First-principles data

According to PBE+D3(BJ), tetragonal SnZnO2 (P4mm) (6 GPa) has a volume of 14.3 A^3/atom.
At the EAM (force field) level, face-centered cubic Au shows a volume of 17.0 A^3/atom. When it is measured, the volume is 16.96 Å³/atom (diffraction).
According to PBE+D3(BJ), orthorhombic BP (Fmm2) has a volume of 15.8 A^3/atom. Experimentally, BP (F-43m) has a volume of 11.77 Å³/atom (diffraction).
At the SevenNet-l3i5 (machine-learned potential) level, trigonal Au4Ag5Sn3 (P3m1) shows a volume of 19.8 A^3/atom.
At the MACE-MPA-0 (machine-learned potential) level, rhombohedral CuInSn2O6 (R3) shows a volume of 12.8 A^3/atom.
At the r2SCAN level, orthorhombic SrCaTi2O6 (Cmmm) shows a volume of 11.6 A^3/atom.
At the LDA level, SnHfO3 (R-3) (+3% biaxial strain in the (0001) plane) (remark: doubtful: it relaxed to a cell whose proportions differ from the given one's by over 8%) shows a volume of 16.0 A^3/atom.
According to PET-MAD-S 1.6+D3(BJ) (machine-learned potential), zircon-type YAsO4 (under uniaxial strain of +1.6% in the [100] direction) has a volume of 13.1 A^3/atom. Experimentally, unstrained YAsO4 (I41/amd) has a volume of 12.40 Å³/atom (diffraction).
At the PBEsol level, In4Al2P3As3 (Cm) shows a volume of 24.9 A^3/atom.
At the SevenNet-l3i5 (machine-learned potential) level, cubic NbMnCoAl (F-43m) shows a volume of 13.3 A^3/atom.
At the MACE-MPA-0 (machine-learned potential) level, cubic ScPb2PS6 (Fm-3m) (4 GPa) shows a volume of 20.4 A^3/atom.
According to PBEsol, cubic CaTiO3 (Pm-3m) (1.5 GPa) has a volume of 11.3 A^3/atom. Experiment gives CaTiO3 (Pnma) at ambient pressure a volume of 11.17 Å³/atom (298 K, diffraction).
According to revPBE, orthorhombic RuIrCu6Al8 (Cmmm) (under uniaxial strain of -0.5% in the [100] direction) has a volume of 13.7 A^3/atom.
At the PET-OMat-S+D3(BJ) (machine-learned potential) level, K2PtC2 (P-3m1) (+2% biaxial strain in the (0001) plane) shows a volume of 24.4 A^3/atom.
At the MACE-MPA-0 (machine-learned potential) level, rhombohedral HfTaC2 (R-3m) shows a volume of 11.8 A^3/atom.
At the PBE level, CuPt-ordered GaP0.5As0.5 (under uniaxial strain of +2.4% in the [0001] direction) shows a volume of 22.6 A^3/atom.